chalcopyrite AgInTe<sub>2</sub> by r²SCAN0 -> cell length a 6.505 Å, lattice parameter c 12.756 Å [expt.: a = 6.42, c = 12.59 Å (chalcopyrite, 298 K)]
schreibersite (Fe<sub>3</sub>P) by vdW-DF3-opt2 -> cell length a 8.970 Å, lattice parameter c 4.344 Å [expt.: a = 9.1, c = 4.45 Å (tetragonal)]
orthorhombic CsCeCdSe<sub>3</sub> (Cmcm) by rVV10 -> cell length a 4.434 Å, lattice parameter b 15.767 Å, lattice parameter c 11.511 Å [expt.: a = 4.388, b = 15.758, c = 11.424 Å (153 K, diffraction, on the paper's own axes)]
Bi2Fe4O9 (Pbam) by DFT (PBEsol) -> cell length a 7.913 Å, lattice parameter b 8.429 Å, lattice parameter c 5.925 Å [expt.: a = 7.905, b = 8.428, c = 6.005 Å (diffraction, on the paper's own axes)]
L12 Cu3Au (Pm-3m) by vdW-DF3-opt2 -> cell length a 3.753 Å [expt.: a = 3.753 Å (auricupride, synthetic)]
cubic PrH<sub>2</sub> by DFT-LDA -> cell length a 5.463 Å [expt.: a = 5.517 Å (fcc)]
monoclinic EuPO<sub>4</sub> (P2<sub>1</sub>/c) by DFT-LDA -> cell length a 6.272 Å, lattice parameter b 6.807 Å, lattice parameter c 7.931 Å, interaxial angle β 126.25 ° [expt.: b = 6.864 Å (powder X-ray diffraction, on the paper's own axes)]
cubic BaF<sub>2</sub> (Fm-3m) by r²SCAN+D3 -> cell length a 6.177 Å [expt.: a = 6.19 Å]
Ru2VSi (Fm-3m) by HSE06 hybrid DFT -> cell length a 5.886 Å
Pb4Ga4GeS12 (P-421c) by BEEF-vdW -> cell length a 13.034 Å, lattice parameter c 6.300 Å [expt.: a = 12.673, c = 6.128 Å (293 K, diffraction)]
monoclinic GeP by MS2 -> cell length a 16.632 Å, lattice parameter b 3.607 Å, lattice parameter c 9.718 Å, interaxial angle β 108.56 ° [expt.: a = 15.14, b = 3.638, c = 9.19 Å (on the paper's own axes)]
hexagonal Zr<sub>5</sub>Ge<sub>3</sub> (P6<sub>3</sub>/mcm) by r²SCAN+rVV10 -> cell length a 8.064 Å, lattice parameter c 5.595 Å [expt.: a = 7.99 Å]
full-Heusler Pd<sub>2</sub>TiSn by MS2 -> cell length a 6.410 Å [expt.: a = 6.335 Å (cubic MnCu2Al-type full Heusler, 300 K, powder XRD)]
chalcopyrite AgAlSe<sub>2</sub> (I-42d) by BEEF-vdW -> cell length a 6.120 Å, lattice parameter c 11.049 Å [expt.: a = 5.968 Å]
hexagonal Ti<sub>2</sub>InC (P6<sub>3</sub>/mmc) by RPBE -> cell length a 3.167 Å, lattice parameter c 14.346 Å [expt.: a = 3.133, c = 14.1 Å (211 MAX phase, hexagonal, powder, 300 K, synchrotron XRD)]
L12 Pd<sub>3</sub>Sn (Pm-3m) by DFT (PBE) -> cell length a 4.039 Å [expt.: a = 3.968 Å (297 K, X-ray diffraction)]